First-principles data

At the r²SCAN level, PtNa2H6 in Fm-3m, no. 225 shows a cell length a of 7.246 Å. When it is measured, a = 7.34 Å. At the r²SCAN level, substitutional As on the P site (3-fold site) in Au2P3 in C2/m, no. 12 (5.56% As-doped) shows a cell length a of 5.895 Å, a cell length b of 14.47 Å, a cell parameter along the c axis of 4.759 Å, an avg. dopant–NN distance (3 neighbors) of 2.355 Å and a volume change per atom of 0.865 %. At the PBEsol level, substitutional W on the Mo site in Mo2Zr Laves phase (substituted fraction x = 1/16) shows a cell length a of 7.528 Å, an avg. dopant–NN distance (6 neighbors) of 2.669 Å and a volume change per atom of 0.136 %. According to PBEsol, rhombohedral BaTiO3 in R3m has a cell length a of 5.649 Å and a cell parameter along the c axis of 6.944 Å. In experiments on BaTiO3 (R3m), a = 5.655, c = 6.955 Å (diffraction).